Crystal; Space group; Case; Functional; Remark; Calculated energy band gap [eV]; observed
barium thioaluminate; Fdd2; -; HSE06; -; 4.27; BaAl2S4 (cubic, Pa-3): band gap = 4.1 eV
BaSrVO4; Cc; -; r2SCAN+U; -; 1.09; -
CuIrS3; Cmc21; -; HSE06; -; 1.28; -
TlAl3Te5; Cmc21; -; HSE06; -; 1.36; -
cadmium aluminum selenide; R-3m; -; HSE06; -; 1.48; CdAl2Se4 (I-4): band gap = 2.95 eV (single crystal, 295 K, transmittance and reflectance)
rock-salt strontium oxide; -; -; HSEsol; -; 4.68; band gap = 5.8 eV
BaAl2TeSe3; Aem2; -; HSEsol; -; 3.24; -
TlSbO2; C2/c; -; HSE06+D3; -; 1.66; -
Zr3Nb6Ga; P4mm; -; PBE; -; 0.00; -
HfP2S2; P-3m1; -; HSE06; -; 0.22; -
beta-bismuth monoiodide; -; -; r2SCAN+D4; -; 1.02; band gap = 0.12 eV (at 316 K, by angle-resolved photoemission, on a single crystal)
K3Ba3Bi2Sb; Imm2; -; HSE06; -; 1.39; -
TlBiPo2; P63/mmc; -; HSE06; -; 0.42; -
Ir3S8; R-3; -; r²SCAN; -; 0.07; -
RbSrBr3; Pnma; -; DD-r2SCANH with spin-orbit coupling; -; 7.46; -
Cs5Zr2I2F11; I4/mmm; -; HSE06; -; 4.63; -
Cu3BS3; P63; -; HSE06; -; 2.48; -
SmSF; P4/nmm; -; HSE06; 4f levels left out; 2.06; band gap = 2.53 eV (optical absorption edge)
Na15Li2Te2; I4/mmm; ISPIN = 1; PBE; -; 0.00; -
YGa(BO3)2; R-3; -; r²SCAN; -; 5.83; -
TiMnRuSb; F-43m; -; r²SCAN; -; 0.42; -
Li3Mn2O4; P-42c; -; r²SCAN; -; 0.57; -
Rb2TlLuF6; P21/c; -; HSE06; -; 6.21; -
LiLa4CuO8; Cmmm; -; PBE; -; 0.43; -